{"formula": "cubic BAs", "case": "P = 10 GPa", "xc": "hybrid DFT (HSE06)", "calculated E_gap [eV]": 1.79, "measured": "BAs (cubic, F-43m) at ambient pressure: band gap 1.81 eV"}
{"formula": "hexagonal PdS", "sg": "P6_3/mmc", "xc": "hybrid DFT (HSE06)", "calculated E_gap [eV]": 0.00, "measured": "PdS (P42/m): optical gap 1.6 eV (at an unstated temperature)"}